BiVO4 in Pnna by DFT (r2SCAN) => lattice parameter a 5.754 Å, unit-cell parameter b 11.06 Å, cell parameter along the c axis 4.889 Å
Fe3Ge2Mn3 in P-6m2, As on the Ge site (As_Ge) (site 1 of 2), 1 in 6 by DFT (r2SCAN) => lattice parameter a 5.356 Å, cell parameter along the c axis 4.284 Å, mean distance between the dopant and its 12 nearest neighbours 2.700 Å, per-atom volume change ΔV/V_0 1.942 %
lithium triniobate in P21/m by DFT (r2SCAN) => lattice parameter a 3.804 Å, unit-cell parameter b 8.830 Å, cell parameter along the c axis 10.51 Å
Cs2Te3 in Immm, Sb substituting for Te (4-fold site), 1 in 21 by hybrid DFT (HSE06) (remark: doubtful: the cells may differ in a second way, such as a distortion that only some of them made, so their differences needn't come from the stated change) => lattice parameter a 4.551 Å, unit-cell parameter b 8.959 Å, cell parameter along the c axis 11.15 Å, mean distance between the dopant and its 4 nearest neighbours 3.076 Å, per-atom volume change ΔV/V_0 2.765 %
Co11Fe in C2 by DFT (r2SCAN) => lattice parameter a 7.402 Å, unit-cell parameter b 4.273 Å, cell parameter along the c axis 8.483 Å
Hf2NiSi3 in Fmmm by DFT (r2SCAN) => lattice parameter a 7.249 Å, unit-cell parameter b 7.665 Å, cell parameter along the c axis 13.28 Å
MgZn5Se2Te4 in P3m1 by DFT (r2SCAN) => lattice parameter a 4.247 Å, cell parameter along the c axis 21.03 Å
IrBiS in P213 by hybrid DFT (HSE06) => lattice parameter a 6.146 Å, mass density 12.40 g cm⁻³, average distance from each atom to its closest neighbor 2.503 Å, mean bond length at the Bi site for 4-fold coordination 2.656 Å; vs experimental value: a = 6.143 Å, density 12.41 g/cm³ (pyrite type, 298 K, ordered, X-ray density)
HfTe4Ti in P-3m1 by r2SCAN+D3(BJ) => lattice parameter a 3.876 Å, cell parameter along the c axis 26.40 Å
La2Pd3InGa4 in C222, Si substituting for Ga (site 1 of 3), 1 in 12 by DFT-PBEsol => lattice parameter a 6.093 Å, unit-cell parameter b 6.120 Å, cell parameter along the c axis 10.61 Å, mean distance between the dopant and its 4 nearest neighbours 2.439 Å, per-atom volume change ΔV/V_0 -0.454 %
B6Ce4Fe3 in R-3m by DFT-PBEsol => lattice parameter a 5.196 Å, cell parameter along the c axis 21.13 Å
Ge4La3Pt4 in Immm by DFT (r2SCAN) => lattice parameter a 4.316 Å, unit-cell parameter b 4.367 Å, cell parameter along the c axis 24.99 Å